crystal  space group  method  remark  highest zone-center phonon [cm-1]  experiment
boron oxide (B2O3)  I-43d, #220  DFT (r2SCAN)  without LO-TO splitting  1380  -
Be7SiN6  P31m, #157  DFT (r2SCAN)  without LO-TO splitting  1105  -
dicesium trisulfide (Cs2S3)  Cmc21, #36  r2SCAN+rVV10  without LO-TO splitting  464  -
Cs2AgYCl6  Fm-3m, #225  r2SCAN+rVV10  without LO-TO splitting  305  -
Tl2HgBr4  P4/mmm, #123  r2SCAN+rVV10  without LO-TO splitting  200  -
half-Heusler ScPdSb  -  DFT (r2SCAN)  without LO-TO splitting  213  -
NdTiNbO6  Pna21, #33  DFT (r2SCAN)  without LO-TO splitting  857  -
ReTc5Sn2As12  Cmc21  r2SCAN+rVV10  without LO-TO splitting  328  -
ordered Hg0.5Zn0.5BeTe2  I-4, #82  r2SCAN+rVV10  without LO-TO splitting  471  -
HgVO3  P-1  r2SCAN+D4  without LO-TO splitting  1001  -
La2MgZrO6  P21/c, #14  DFT (r2SCAN)  without LO-TO splitting  752  -
Rb2Pb2Si4O11  P-1, #2  DFT (r2SCAN)  without LO-TO splitting  1154  -
Bi2HgSe2Cl4  Pnnm  DFT (r2SCAN)  without LO-TO splitting  259  -
bismuth chloride (BiCl3)  Pnma, #62  r2SCAN+rVV10  without LO-TO splitting  305  -
Hf3Cl10  P-1, #2  r2SCAN+rVV10  without LO-TO splitting  352  -
lithium tetrasilicate (Li2Si4O9)  P2, #3  r2SCAN+rVV10  without LO-TO splitting  1188  -
BaSrNCl  P21/m, #11  DFT (PBEsol)  without LO-TO splitting  380  -
HgZn2S3  P61, #169  r2SCAN+rVV10  without LO-TO splitting  335  -
Nd14Ti15O39S12  Pmm2, #25  DFT (r2SCAN)  without LO-TO splitting  1032  -
perovskite magnesium metagermanate  Pnma, #62  DFT (r2SCAN)  without LO-TO splitting  773  MgGeO3 (R-3): highest zone-centre phonon = 722 cm⁻¹ (powder, Raman and infrared spectroscopy)
Au3TaTe4  P-43m, #215  DFT (PBEsol)  without LO-TO splitting  190  -
MgSc2O4  Imma  DFT (r2SCAN)  without LO-TO splitting  704  -
RbB2F7  Pc, #7  r2SCAN+rVV10  without LO-TO splitting  1304  -
germanium dibromide (GeBr2)  P-3, #147  r2SCAN+rVV10  without LO-TO splitting  213  -